With DFT (r2SCAN), we obtain for orthorhombic Al8Cu3Ir (C222) (+2% biaxial strain in the (001) plane) a volume of 15.1 Å^3/atom.

With MACE-MPA-0 (machine-learned potential), we obtain for trigonal ordered ZnS0.5Se0.5 (P3m1) (+0.75% biaxial strain in the (0001) plane) a volume of 22.2 Å^3/atom.

Calculations on rhombohedral Al3Ni (R-3m) (-0.75% biaxial strain in the (0001) plane) with DFT (LDA) yield a volume of 13.5 Å^3/atom.

With vdW-DF2, we obtain for Cs2NaInCl6 (Fm-3m) a volume of 31.5 Å^3/atom.

With PET-MAD-S 1.6 (machine-learned potential), we obtain for rhombohedral N7NbTi4Zr2 (R-3m) (at 12 GPa) a volume of 10.0 Å^3/atom.

With DFT (r2SCAN), we obtain for cubic Fe2Ni (Fm-3m) a volume of 13.8 Å^3/atom.

With GFN1-xTB (tight binding), we obtain for CuAu-ordered GaP0.5As0.5 (P-4m2) a volume of 23.2 Å^3/atom.

With DFT-PBE, we obtain for monoclinic GeO6Si2 (C2) a volume of 13.6 Å^3/atom.

Calculations on Pd6Ge2Si (P-6) with PET-OMAD-S (machine-learned potential) yield a volume of 14.5 Å^3/atom.

With TPSS, we obtain for tetragonal CoFeMn2 (P4/mmm) a volume of 11.1 Å^3/atom.

With PET-OMat-S (machine-learned potential), we obtain for rhombohedral BaO3Ti (-4.5% uniaxial strain along [0001]) a volume of 13.1 Å^3/atom. Measurements on unstrained BaO3Ti (R3m) find a volume of 12.84 Å³/atom (diffraction).

Calculations on hexagonal AlN (P-6m2) with DFT (r2SCAN) yield a volume of 8.8 Å^3/atom. In the lab, AlN (P63mc) shows a volume of 10.43 Å³/atom (diffraction).